Calculated properties

TlSe-type InGaTe₂, under 1 GPa pressure; HSE; volume: 29.5 Å³/atom
La2IrAg in R3m; PET-OMat-S (machine-learned potential); volume: 29.5 Å³/atom
cubic HfPtNiGa in F4̄3m, No. 216; GGA-PBEsol; volume: 15.0 Å³/atom
tetragonal CuGaTe₂ in P4̄m2, No. 115; B3PW91; volume: 27.8 Å³/atom
ZnCd5Se2Te4 in P3m1; TM (remark: doubtful: the cell isn't fully relaxed); volume: 31.2 Å³/atom
rhombohedral In₃AlP₃Sb in R3m, No. 160; HISS; volume: 26.0 Å³/atom
cubic Ba₂AuP in Fm3̄m, No. 225, ε_biax = -0.75% in the (111) plane; GGA-PBEsol; volume: 28.7 Å³/atom
rhombohedral ZnGePAs in R3m, No. 160, under 2 GPa pressure; GGA-PBEsol; volume: 20.6 Å³/atom
CdLa2N2 in I4/mmm; SOGGA; volume: 18.7 Å³/atom
Ti₂CGe MAX phase in P6₃/mmc, No. 194, ε_biax = +1.5% in the (101̄0) plane; WC; volume: 13.3 Å³/atom
rock-salt CaTe; SG4; volume: 31.2 Å³/atom; vs lab value: volume = 31.93 Å³/atom (diffraction)
tetragonal TiVNi in I4mm, No. 107; r2SCAN+rVV10; volume: 13.2 Å³/atom
tetragonal Mo₄ZrN₄ in I4/m, No. 87; SevenNet-l3i5 (machine-learned potential); volume: 11.5 Å³/atom
HfZrO4 in Pmn21; r²SCAN; volume: 10.0 Å³/atom
orthorhombic W₃Mo in Cmcm, No. 63; MACE-MPA-0 (machine-learned potential); volume: 15.9 Å³/atom
orthorhombic CdPtSn₂O₆ in Cmmm, No. 65, +1.5% axial strain in the [001] direction; TM; volume: 12.9 Å³/atom
SiSn in P-6m2, -2% biaxial strain in the (0001) plane; TM; volume: 25.7 Å³/atom
Mg2NF in R-3m; DFT-LDA; volume: 10.6 Å³/atom; vs lab value: Mg2NF (I41/amd): volume = 11.00 Å³/atom (diffraction)
tetragonal BSi₂As in I4̄2d, No. 122, ε_biax = +1.5% in the (001) plane; r²SCAN; volume: 16.6 Å³/atom
hexagonal Na₃P in P6₃/mmc, No. 194; TM; volume: 22.5 Å³/atom; vs lab value: volume = 23.32 Å³/atom (165 K, diffraction)
monoclinic ZnCdSSe in Cm, No. 8, under 1.5 GPa pressure; GGA-PBEsol; volume: 22.9 Å³/atom
rhombohedral BSe in R3̄m, No. 166; r2SCAN+D4; volume: 16.3 Å³/atom
tetragonal Zr₄TiNb₃Ge₄ in I4̄2m, No. 121; r²SCAN; volume: 18.5 Å³/atom
ZnO; optB88-vdW; volume: 12.1 Å³/atom; vs lab value: volume = 11.90 Å³/atom (298 K, diffraction)